Calculated properties

| compound | space group | functional | formation energy per atom [eV atom⁻¹] | lab value |
|---|---|---|---|---|
| Cs₂CuNbSe₄ (cesium copper niobium selenide) | Fddd | r²SCANh | -1.2 | - |
| Nb2CAs MAX phase | P63/mmc | vdW-DF3-opt2 | -0.7 | - |
| bismuth germanate | I4̄3d | PBE | -1.5 | - |
| Heusler Pd₂ZrAl | - | vdW-DF3-opt2 | -0.8 | - |
| Sc₃CrO₆ (scandium chromium oxide) | R3̄ | revTPSS | -3.2 | - |
| strontium lithium nitridoaluminate | P1̄ | HSE06 | -1.2 | - |
| hexagonal InGaO₃ | P6₃/mmc | PBE+D3 | -1.8 | - |
| tetragonal tungsten disilicide | - | revPBE | -0.3 | formation enthalpy = -22.2 kcal/mol (298 K, listed as formation energy) |
| cubic praseodymium dihydride | - | vdW-DF-cx | -0.7 | formation enthalpy = -208 kJ/mol, or -0.719 eV/atom |
| full-Heusler Ru₂VGe | - | optB88-vdW | -0.3 | - |
| ottemannite Sn2S3 | Pnma | rev-vdW-DF2 | -0.5 | formation enthalpy = -254 kJ/mol (at 298 K, by Knudsen effusion) |
| NdAlGe (neodymium aluminum germanide) | I4₁md | BEEF-vdW | -0.7 | - |